Computed values

V5Cr4Zn (space group P4/mmm) / DFT-r2SCAN / volume per atom 13 Å^3/atom
Sr2Ac3PaN6 (space group #12) / DFT-r2SCAN / volume per atom 19 Å^3/atom
Rb3CdPu2O9 (space group #8) / DFT-r2SCAN / volume per atom 16 Å^3/atom
NaRa2NpO6 (space group #225) / DFT-r2SCAN / volume per atom 16 Å^3/atom
HgSe (space group #62) / r²SCAN+rVV10 / volume per atom 27 Å^3/atom [lab value: HgSe (F-43m): volume 28.07 Å³/atom (diffraction)]
In6GaSn2 (space group #12) / DFT-r2SCAN / volume per atom 26 Å^3/atom
Mg2Ni7Al12 (space group #174) / DFT-r2SCAN / volume per atom 14 Å^3/atom
ScZrCSe (space group P-6m2) / DFT-r2SCAN / volume per atom 16 Å^3/atom
AgMn(IO3)4 (space group #2) / r²SCAN+rVV10 / volume per atom 14 Å^3/atom [lab value: volume 14.87 Å³/atom (293 K, diffraction)]
AgTaWO6 (space group #163) / DFT-r2SCAN / volume per atom 13 Å^3/atom
Hf3VTe8 (space group #166) / r²SCAN+rVV10 / volume per atom 31 Å^3/atom
WMnRuGa (space group #216) / DFT-r2SCAN / volume per atom 13 Å^3/atom
Tl2CdU2Se6 (space group #12) / r²SCAN+rVV10 / volume per atom 31 Å^3/atom
Sr2MnSb2 (space group #62) / r²SCAN+rVV10 / volume per atom 32 Å^3/atom
K2VCl6 (space group Pnnm) / r²SCAN+U+rVV10 / volume per atom 25 Å^3/atom
KCrGeSe3 (space group #11) / r²SCAN+rVV10 / volume per atom 25 Å^3/atom
CsLi6TaO6 (space group #166) / DFT-r2SCAN / volume per atom 11 Å^3/atom
Ra2NpO2(PO4)2 (space group C2/m) / DFT-r2SCAN / volume per atom 17 Å^3/atom
LaIrAs2 (space group R-3m) / DFT-r2SCAN / volume per atom 21 Å^3/atom
CuNpCl6 (space group #12) / r²SCAN+U+rVV10 / volume per atom 26 Å^3/atom
YAu2Si (space group #62) / DFT-r2SCAN / volume per atom 19 Å^3/atom
K3Li2RhF9 (space group P-3m1) / DFT-r2SCAN / volume per atom 13 Å^3/atom
YZr2Zn6 (space group #191) / DFT-r2SCAN / volume per atom 18 Å^3/atom
Na2TlAsBr6 (space group R3) / r²SCAN+rVV10 / volume per atom 31 Å^3/atom
AgZnBr3 (space group C2/m) / r²SCAN+rVV10 / volume per atom 28 Å^3/atom
Ba3SnI8 (space group C222) / r²SCAN+rVV10 / volume per atom 52 Å^3/atom
Nb10Ge6P (space group #162) / DFT-r2SCAN / volume per atom 16 Å^3/atom
RbUBS4 (space group #11) / DFT-r2SCAN / volume per atom 23 Å^3/atom
Y2TiNbSi2 (space group P-4m2) / DFT-r2SCAN / volume per atom 21 Å^3/atom
Li2SnP6O18 (space group #1) / DFT-r2SCAN / volume per atom 13 Å^3/atom
NaCuGa2Se4 (space group #82) / DFT-r2SCAN / volume per atom 24 Å^3/atom
Pd8PtBi2 (space group #71) / DFT-r2SCAN / volume per atom 17 Å^3/atom